Simulation summary

Crystal & Space group & Case & lab value & Method & Remark & Result \\
\hline
strontium molybdate(VI) & I41/amd & - & SrMoO4 (I41/a): thermal conductivity = 4.2 W/(m K) (in the basal plane, 300 K); SrMoO4 (scheelite, I41/a): thermal conductivity = 0.041 W/(cm K) (single crystal, along c) & PET-OMat-S (machine-learned potential) & - & average κL at 300 K 2.689 W m⁻¹ K⁻¹; in-plane (⊥ c) lattice thermal conductivity at 300 K 2.268 W m⁻¹ K⁻¹; c-axis phonon thermal conductivity κph at T = 300 K 3.531 W m⁻¹ K⁻¹; κl,avg (300 K, no isotope scattering) 2.709 W m⁻¹ K⁻¹ \\
beta1-Cu3Al & Fm-3m & +2% uniaxial strain along [001], other dimensions held & - & HSE06 & - & average DOS within approximately ±0.2 eV of the Fermi level 0.224 states/eV per atom; mean Fermi speed 14.32 10⁵ m/s; total energy per atom referenced to zero strain 1.791 meV atom⁻¹; uniaxial tensile stress (negative in compression) 2.628 GPa \\
CsRb2Ir3Se6 & Cm & in the unit cell of CsRb2Ir3S6 & - & HSE06 & - & calculated Eg (direct) 2.139 eV \\
InFeVBr6 & P312 & - & - & PBEsol+SOC & not the ground state & average DOS within approximately ±0.2 eV of the Fermi level 1.310 states/eV per atom; highest spin magnetic moment among all atomic sites 3.511 Bohr magnetons; maximum absolute site-resolved orbital moment m_orb 0.168 Bohr magnetons \\